First-principles data

[HSE06 hybrid DFT] LiMgYAg (Pmm2, No. 25), 4 + 4 superlattice: calculated Eg = 0.00 eV
[DFT (PBEsol)] La2Co2NiPt (Pmna, No. 53), 2 + 2 superlattice: atomic volume = 19.3 Å³/atom
[DFT (PBEsol)] Sr2Y2Ag2SeSTe4 (Amm2, No. 38): atomic volume = 27.1 Å³/atom
[HSE06 hybrid DFT] Ba2La2Cu2Se3S3 (Pm, No. 6), 1 + 1 superlattice: atomic volume = 27.9 Å³/atom
[PET-OMat-S (machine-learned potential)] UAsS (P4/nmm, No. 129): formation energy per atom = -1.13 eV/atom
[PBEsol+DMFT] Hf2ZrTiN2 (Pm, No. 6), 1 + 1 superlattice: maximum dynamically screened moment of a d shell in the paramagnetic state = 0.110 μ_B, max. d-shell μ_inst = 1.468 μ_B, quasiparticle mass renormalization = 1.049
[DFT-LDA] Pb2CdSnSe4 (P2/m, No. 10) (remark: doubtful: it includes the strain energy of another functional's geometry): formation energy per atom = -0.45 eV/atom
[r2SCAN meta-GGA] PtMn2Ni2 (P4/m, No. 83), 1 + 1 superlattice (remark: doubtful: two programs disagree under PBEsol): index of refraction at 589 nm = 3.038
[DFT (PBEsol)] Ca2ZrSiO6 (P4/mmm), 1 + 1 superlattice (remark: doubtful): me* = 0.50 m_0
[r2SCAN meta-GGA] BaSr3In4P4 (I4mm, No. 107): DOS near EF (about ±0.4 eV) = 0.245 states/eV per atom
[MACE-MPA-0 (machine-learned potential)] AgScS2 (I-42d): atomic volume = 24.7 Å³/atom
[HSE06 hybrid DFT] ordered Sn0.5Ge0.5Se2 (P2221, No. 17), 4 + 4 superlattice: median optical excitation energy = 5.561 eV
[DFT (PBEsol)] CuRuAl2 (P4/mmm, No. 123), 3 + 3 superlattice: formation energy per atom = -0.44 eV/atom
[HSE06+D3] SbGaSe2Te (R3m): calculated Eg = 0.39 eV
[DFT (PBEsol)] NiHgGa (P42/mmc, No. 131): atomic volume = 17.1 Å³/atom
[PET-OMat-S (machine-learned potential)] Ta4ReWCr2 (Pmm2): bulk elastic modulus = 235 GPa
[DFT (PBEsol)] CdTeSe2 (C2/m): DOS near EF (about ±0.4 eV) = 0.201 states/eV per atom
[RPA@r²SCAN] LaVN2 (P4/mmm, No. 123): formation energy per atom = -1.17 eV/atom
[r²SCAN+SOC] Ti4IrCu (P4/mmm, No. 123): atomic volume = 15.3 Å³/atom
[DFT (PBEsol)] Co5Cu (P-6m2, No. 187): total magnetic moment per atom = 1.29 μ_B/atom
[HISS] Ta6WIr5 (Cmmm, No. 65): atomic volume = 16.0 Å³/atom
[MACE-MPA-0 (machine-learned potential)] CaSb2O4 (C2/m, No. 12) (remark: doubtful: it relaxed to a cell whose proportions differ from the given one's by over 8%): atomic volume = 17.9 Å³/atom
[r2SCAN meta-GGA] IrCoSi (P4/nmm, No. 129) (remark: doubtful: a missing or small moment may come from starting with too little spin, or none): atomic volume = 12.2 Å³/atom
[PET-OMat-S (machine-learned potential)] WNi3 (P4/mmm, No. 123): formation energy per atom = 0.05 eV/atom
[r2SCAN meta-GGA] Co3Ni3Pt2 (Pmmm, No. 47), 1 + 1 superlattice: atomic volume = 12.0 Å³/atom
[PET-OMat-S (machine-learned potential)] D022 VPd3: formation energy per atom = -0.26 eV/atom
[HSE06 hybrid DFT] Zr6FeSe2 (P-62m, No. 189): DOS near EF (about ±0.4 eV) = 0.476 states/eV per atom
[TPSSh] ordered La2Se1.5S1.5 (P-1, No. 2), 2 + 2 superlattice: strong-absorption onset (α = 10 μm⁻¹) = 2.820 eV, R at 589 nm = 26.63 %, index of refraction at 589 nm = 3.127, imaginary refractive index (589 nm) = 0.122, index of refraction at 193 nm = 2.160, imaginary refractive index (193 nm) = 2.157
[DFT (PBEsol)] LuVCo4 (F-43m, No. 216) (remark: doubtful): calculated Eg = 0.00 eV
[SevenNet-0 (machine-learned potential)] MgTiO3 (magnesium titanate) (Cmcm, No. 63): bulk elastic modulus = 156 GPa [expt.: MgTiO3 (R-3): bulk modulus 161 GPa (single crystal, high-pressure single-crystal X-ray diffraction)]
[DFT (PBEsol)] WFeCo4 (F-43m): atomic volume = 11.2 Å³/atom
[DFT (PBEsol)] SnGeO4 (Cmmm), 1 + 1 superlattice: atomic volume = 10.8 Å³/atom